Computed values

formula & space group & method & result & measured \\
\hline
InAlVCl6 & P-31c & r2SCAN+U+rVV10 & m$_{e}$* (DOS) 2.7 m0; N$_{c}$ at 300 K 1.1e+20 per cm³; energy of the next same-spin conduction band above the lowest conduction band 0.00 eV; effective mass of holes 16 m0; density of states effective mass of holes 11 m0; effective DOS N$_{v}$ (T = 300 K) 9.7e+20 per cm³ & - \\
orthorhombic ScZr$_{2}$Ir & Immm & DFT (r2SCAN) & Drude plasma frequency 4.27 eV; √⟨v_F²⟩ 4.30 ×10⁵ m/s; ρ$_{0}$ × λ 12.7 ×10⁻¹⁶ Ω m²; min. plasma freq. 3.37 eV; largest intraband plasma frequency 5.43 eV; best-axis ρλ 8.33 ×10⁻¹⁶ Ω m² & - \\
orthorhombic Ba$_{2}$AuGeSi$_{2}$ & Fmmm & DFT (r2SCAN) & formation enthalpy -0.68 eV/atom & - \\
cubic ZrRhCuGa & F$\bar{4}$3m & DFT (r2SCAN) & mean atomic volume 15.3 A^3/atom & - \\
triclinic Ba$_{7}$Rh$_{2}$Ag$_{2}$ & P$\bar{1}$ & DFT (r2SCAN) & mean atoms-in-molecules (AIM) charge on Ba 0.91 e; mean atoms-in-molecules (AIM) charge on Rh -1.90 e; mean atoms-in-molecules (AIM) charge on Ag -1.27 e & - \\
wurtzite cadmium(II) selenide & - & r2SCAN+rVV10 & B$_{0}$ 54 GPa & bulk modulus 53.4 GPa \\
Zr4PdPt3 & Pm & DFT (r2SCAN) & reflectivity at 450 nm 44 %; reflectivity at 550 nm 51 %; reflectivity at 633 nm 52 %; reflectivity at 650 nm 53 % & - \\
C8H9NO9Zn & P-1 & r2SCAN+rVV10 shifted to the HSE06 gap & E$_{onset}$ (direct absorption, α = 1/μm) 3.71 eV; calculated offset of the absorption onset above the band gap 0.02 eV; E$_{onset}$ (direct absorption, α = 10/μm) 3.81 eV; direct optical absorption coefficient α at λ = 589 nm 0.00 per μm; η$_{max}$ of an ideal 0.5 μm thick solar cell (direct transitions only) 0.5 % & - \\
orthorhombic In$_{2}$HfO$_{5}$ & Pnma & DFT (r2SCAN) & mean Bader basin volume V$_{Bader}$ of In 12.6 Å3; mean Bader basin volume V$_{Bader}$ of Hf 10.0 Å3; mean Bader basin volume V$_{Bader}$ of O 13.4 Å3 & - \\
monoclinic TlPbMnBr$_{5}$ & C2/c & r2SCAN+U+rVV10 & formation enthalpy -1.04 eV/atom & - \\
SrPd5As3 & Cmcm & DFT (r2SCAN) & lightness in the CIE L*a*b* color space 78; CIE a* 3; b* (CIELAB color) 6; chroma in the CIE L*a*b* colour space 7 & - \\
rhombohedral Sr$_{2}$MgPt & R3m & r2SCAN+rVV10 & B$_{0}$ 25 GPa & - \\
triclinic C$_{26}$H$_{22}$Bi$_{2}$Br$_{6}$S$_{4}$ & P$\bar{1}$ & r2SCAN+rVV10 & elastic stiffness constant C$_{24}$ 1.8 GPa; elastic stiffness constant C$_{25}$ 2.2 GPa; elastic stiffness constant C$_{26}$ 0.8 GPa; elastic stiffness constant C$_{34}$ 0.5 GPa; elastic stiffness constant C$_{35}$ 2.8 GPa; elastic stiffness constant C$_{36}$ 1.9 GPa & - \\
cubic Ca$_{6}$Pb$_{2}$NH & Fm$\bar{3}$m & DFT (r2SCAN) & ΔE(VB1–VB2) 0.00 eV & - \\
tetragonal ordered W$_{0.5}$Mo$_{0.5}$ & P4/nmm & DFT (r2SCAN) & formation enthalpy 0.00 eV/atom & - \\
triclinic C$_{9}$H$_{12}$BrN$_{3}$O$_{4}$S & P$\bar{1}$ & DFT (r2SCAN) & bandgap (r2SCAN, SOC not included) 2.80 eV & - \\